First-principles data

Mn3FeSi4 (R3), +3% shear strain between [1-100] and [11-20] by DFT-PBEsol → net magnetic moment μ 0.33 Bohr magnetons per atom
CoCd (#187) by optB86b-vdW → net magnetic moment μ 0.72 Bohr magnetons per atom
TiTa₂NbCo₈ (#160), -0.8% uniaxial strain along [0001] by DFT-PBEsol → net magnetic moment μ 0.10 Bohr magnetons per atom
VTiGe₂ (#59), on the lattice of HfTiGe2 by revPBE → net magnetic moment μ 0.14 Bohr magnetons per atom
L12 Pd3Mn (Pm-3m) by WC → net magnetic moment μ 1.12 Bohr magnetons per atom
FeMnPtNi (P2/m) by DFT-PBEsol (remark: not the ground state; doubtful) → net magnetic moment μ 1.37 Bohr magnetons per atom
olivine-type NaMnPO₄ by DFT-r2SCAN → net magnetic moment μ 0.00 Bohr magnetons per atom
Zr₃VN₄ (#221), +0.5% biaxial strain in the (001) plane by RPBE → net magnetic moment μ 0.00 Bohr magnetons per atom
PbMnI₄ (#166) by DFT (LDA) → net magnetic moment μ 0.83 Bohr magnetons per atom
GaFeO₃ (#148), -1.5% uniaxial strain along [1-100] by DFT-PBEsol → net magnetic moment μ 0.00 Bohr magnetons per atom [experiment: unstrained GaFeO3 (orthorhombic Pc2_1n, Pna21): saturation moment per atom = 0.09 μB (ceramic, 5 K, vibrating sample magnetometry)]
antiperovskite Co₃SnC (#221), -1.2% biaxial strain in the (001) plane by DFT-PBE → net magnetic moment μ 0.34 Bohr magnetons per atom
TiMoN₂ (#156) by DFT-r2SCAN → net magnetic moment μ 0.10 Bohr magnetons per atom